NiP2 (Pnnm) was studied in LDA, where its volume per atom equals 13.2 Å³/atom. Measurements on NiP2 (C2/c) find a volume of 14.50 Å³/atom (diffraction).
YTeF (C2/m) was studied in r2SCAN, where its unit-cell edge length a equals 7.192 Å, its unit-cell parameter b equals 4.156 Å, its cell length c equals 10.12 Å, its mass per unit volume equals 5.325 g/cm3, its average nearest-neighbor distance equals 2.712 Å and its average distance between Te and its 4 nearest neighbours equals 3.035 Å.
In4GaP4As (I-4m2) (at 1 GPa) was studied in HSE06, where its unit-cell edge length a equals 4.113 Å, its cell length c equals 29.26 Å, its mass per unit volume equals 4.883 g/cm3, its average nearest-neighbor distance equals 2.506 Å, its d_min(In–first shell) equals 2.537 Å and its largest In–ligand distance in the first coordination shell equals 2.596 Å.
Within HSE12, VGe (P213) is found to have a DOS near E_F (about ±0.2 eV) of 0.268 states/eV per atom.
Zn2Sn2S3Se (Cm) was studied in WC, where its effective mass of electrons equals 0.62 m_e.
Within RPA@r²SCAN, NbIn2 (P4/mmm) is found to have a formation energy from the elements of -0.06 eV/atom.
Within PET-OMat-S (machine-learned potential), CaScLi2Ga2 (P-3m1) (+4.5% biaxial strain in the (0001) plane) is found to have a strain energy of 24.74 meV per atom and an average in-plane stress (tensile positive) of 3.859 GPa.
Within LDA, Rb2MoH4Br2 (I4/mmm) is found to have a formation energy from the elements of -0.51 eV/atom.
Within WC, V2AlO (P63/mmc) is found to have a DOS near E_F (about ±0.2 eV) of 0.749 states/eV per atom.
Within DD-r²SCANH+SOC, Ti2ZrNi4Sb4 (I-42m) is found to have a calculated band gap of 0.98 eV.
SnPbGe2Te6 (P312) was studied in HSE06 (remark: doubtful: it includes the strain energy of another functional's geometry), where its SnGeTe3–PbGeTe3 mixing energy (P-31m endmembers as reference) equals -32.68 meV per atom.
Within optB86b-vdW+U+SOC, LaCu2Al3 (P6/mmm) is found to have a DOS near E_F (about ±0.2 eV) of 0.313 states/eV per atom.
C40 chromium disilicide (at 5 GPa) was studied in LC-ωPBE, where its calculated band gap equals 5.88 eV. Measurements on CrSi2 (P6222) at ambient pressure find a band gap of 0.3 eV (approximate).
MgCd2Se3 (Cmc21) (+1% biaxial strain in the (001) plane) was studied in r2SCAN, where its strain energy equals 1.435 meV per atom and its average in-plane stress (tensile positive) equals 0.813 GPa.
Cs2Li2SeTe (P4mm) was studied in MS-PBEl, where its volume per atom equals 33.9 Å³/atom.
La2CdSi2 (Immm) was studied in vdW-DF-cx, where its DOS near E_F (about ±0.2 eV) equals 0.914 states/eV per atom.
Nb2C (P-31m) (on the lattice of W2C) was studied in HSE12s, where its calculated band gap equals 0.00 eV. Experiment gives unstrained NbC0.5 (alloy, orthorhombic) a band gap of 0 eV (a metal, no gap).
Within SCAN, NbP2 (niobium diphosphide) (P6/mmm) is found to have a volume per atom of 14.7 Å³/atom.
Sr2CdPAs (P21/m) was studied in PBEsol, where its volume per atom equals 27.6 Å³/atom.
Mg3Pb4S7 (R-3m) was studied in PET-MAD-S 1.6 (machine-learned potential), where its volume per atom equals 22.7 Å³/atom.
Within DD-r²SCANH, InScZnO4 (R3m) is found to have a calculated lowest direct bandgap of 4.166 eV.
Na4ZnAsP (R3m) was studied in PBEsol, where its incompressibility equals 24 GPa.
Within PBEsol, PtRhCuAl (P42/mmc) is found to have a volume per atom of 13.2 Å³/atom.
Ga5PAs4 (I-4m2) (+0.8% biaxial strain in the (001) plane) was studied in DD-RSH-CAM, where its calculated band gap equals 1.44 eV. In the lab, GaP0.2As0.8 (alloy, F-43m) shows a band gap of 1.67 eV (polycrystal, 1e+17 carriers per cm³, 300 K, direct, electroreflectance).
BaPd2Pt2Ag (Imm2) was studied in vdW-DF-cx+U, where its DOS near E_F (about ±0.2 eV) equals 0.590 states/eV per atom.
Within r²SCAN+D4, CsH2I (Pmmn) is found to have an effective mass of electrons of 1.15 m_e.
Ti2Cu2Si2AsP (P4mm) was studied in HSE06, where its elastic modulus C33 equals 199.2 GPa, its elastic modulus C44 equals 84.36 GPa, its polycrystalline Poisson's ratio ν (Hill average) equals 0.239, its longitudinal wave speed c_L in a polycrystal equals 6.747 km s⁻¹, its transverse acoustic velocity v_T in polycrystalline form equals 3.950 km s⁻¹ and its Debye temperature from elastic constants equals 540.9 K.
Within PET-OMAD-S (machine-learned potential), Cu2CdSiS2Te2 (Fmm2) is found to have a volume per atom of 22.7 Å³/atom.
Within PBEsol, B20 CoSi (P213) (-1.2% uniaxial strain along [110]) is found to have a calculated band gap of 0.00 eV.
Within PBEsol, Mg2C (Fm-3m) (+3% biaxial strain in the (001) plane) is found to have a strain energy of 18.50 meV per atom and an average in-plane stress (tensile positive) of 7.497 GPa.
RbClF2 (C2/m) (on the lattice of CsClF2) was studied in r²SCAN0, where its calculated band gap equals 6.60 eV.
CsRbCdZn2O4 (Cm) was studied in r2SCAN (remark: doubtful: the cell and its end members may not have kept one structure), where its Rb2CdZn2O4–Cs2CdZn2O4 mixing energy (C2/m endmembers as reference) equals 4.417 meV per atom.